When Sc₃In₂GaN₆ (C2/m) is calculated with LDA, the unit cell dimension a is 10.03 Å, the b lattice parameter is 4.462 Å, the c-axis length is 6.324 Å, the calculated density is 6.431 g/cm³, the mean nearest-neighbor separation is 2.183 Å and the ∠(a, c) of the conventional cell is 109.0 degrees.
When GaAl₂N₃ (P3m1) (-3% biaxial strain in (0001), no Poisson relaxation) is calculated with LDA, the theoretical energy band gap is 3.02 eV. Experimentally, GaAl2N3 (alloy, P63mc) has a band gap of 4.87 eV (film, optical transmittance and reflectance).
We ran PBE on Na2BiSbO4 (C2) (C2 order with 67% unlike pairs) and found that its theoretical energy band gap is 1.32 eV.
When Sr₂ScBiO₆ (P4/mmm) is calculated with PBE, the volume is 14.7 Å³/atom.
We ran PET-OMat-S (machine-learned potential) on Ir₄GeSi (P6̄m2) and found that its formation energy from the elements is -0.13 eV/atom.
We ran PBEsol on IrPtAl₂ (P4/mmm) and found that its volume is 13.9 Å³/atom.
We ran Stillinger-Weber (force field) on CdZnSeTe (R3m) (-1.6% isotropic strain within the (0001) plane) and found that its volume is 27.5 Å³/atom.
We ran WC on MoIr (R3̄m) (remark: doubtful: it includes the strain energy of another functional's geometry) and found that its total-energy difference E − E_P3̄m1 is -225.9 meV per atom.
We ran PBE+D3(BJ) on AlB3N4 (Pmm2) and found that its volume is 10.3 Å³/atom.
We ran r2SCAN on 2H-CuAlO₂ (P6₃/mmc) (+2.4% biaxial strain in (0001), no Poisson relaxation) and found that its theoretical energy band gap is 2.16 eV.
We ran PBE on GeSi₂C₃ (P6₃mc) (-2.4% biaxial strain in (112̄0), no Poisson relaxation) and found that its mean nearest-neighbor separation is 1.870 Å, its shortest Si–X distance (X in the first shell) is 1.848 Å and its maximum distance from Si to its first-shell neighbors is 1.896 Å.
When CoCuAl₂ (P4/mmm) is calculated with LDA, the net magnetic moment μ is 0.04 Bohr magnetons per atom.